{"formula": "Ba2Sn2N3F3", "sg": "Cm, no. 8", "xc": "PET-MAD-S 1.6 (machine-learned potential)", "formation energy per atom [eV/atom]": -1.46}
{"formula": "Ta4RuN5", "sg": "P-6m2", "xc": "PET-OMat-S (machine-learned potential)", "formation energy per atom [eV/atom]": -0.78}
{"formula": "GeZrN2", "sg": "P-6m2, no. 187", "xc": "PET-OMat-S (machine-learned potential)", "formation energy per atom [eV/atom]": -0.40}
{"formula": "CdPbSSe", "sg": "R3m, no. 160", "xc": "PET-OMat-S+D3(BJ) (machine-learned potential)", "formation energy per atom [eV/atom]": -0.45}
{"formula": "Zn3S2Se", "sg": "P3m1, no. 156", "case": "ordered P3m1 structure with 17% unlike-atom pairs", "xc": "PBEsol+D3(BJ)", "formation energy per atom [eV/atom]": -0.77}
{"formula": "hafnium titanium iodide HfTiI8", "sg": "P2, no. 3", "xc": "PET-MAD-S 1.6+D3(BJ) (machine-learned potential)", "formation energy per atom [eV/atom]": -1.24}
{"formula": "SrCoSO2", "sg": "P4/mmm, no. 123", "xc": "DFT-LDA", "formation energy per atom [eV/atom]": -1.45}
{"formula": "Fe4Co4CN", "sg": "P4/mmm", "xc": "MACE-MPA-0 (machine-learned potential)", "formation energy per atom [eV/atom]": 0.07}
{"formula": "Hg3SeTe2", "sg": "C222, no. 21", "xc": "r2SCAN meta-GGA", "formation energy per atom [eV/atom]": -0.20}
{"formula": "yttrium tantalum oxide YTaO4", "sg": "P-4m2, no. 115", "observed": "YTaO4 (M' monoclinic, P2/c): formation enthalpy = -3.571 eV/atom (powder, 298 K, oxide melt solution calorimetry with literature oxide enthalpies)", "xc": "MACE-MPA-0+D3(BJ) (machine-learned potential)", "formation energy per atom [eV/atom]": -3.27}
{"formula": "WTaSe3Te", "sg": "Imm2, no. 44", "xc": "DFT (PBE)", "remark": "doubtful: it includes the strain energy of another functional's geometry", "formation energy per atom [eV/atom]": -0.53}
{"formula": "SnSi3C4", "sg": "P3m1, no. 156", "xc": "PET-OMat-S+D3(BJ) (machine-learned potential)", "formation energy per atom [eV/atom]": 0.08}
{"formula": "β-cristobalite SiO2", "sg": "I-42d, no. 122", "observed": "SiO2 (phase not stated): formation enthalpy = -911 kJ/mol (298 K, crystalline)", "xc": "DFT (PBEsol)", "formation energy per atom [eV/atom]": -2.77}
{"formula": "YSi2NbO8", "sg": "I-4m2, no. 119", "xc": "MACE-MPA-0 (machine-learned potential)", "formation energy per atom [eV/atom]": -3.00}
{"formula": "Sr3CoO4F", "sg": "I4/mcm, no. 140", "xc": "PBE+U", "formation energy per atom [eV/atom]": -2.82}
{"formula": "SnHfSiO6", "sg": "P222_1, no. 17", "case": "ordered P2221 structure with 0% unlike-atom pairs", "xc": "MACE-MPA-0 (machine-learned potential)", "formation energy per atom [eV/atom]": -2.59}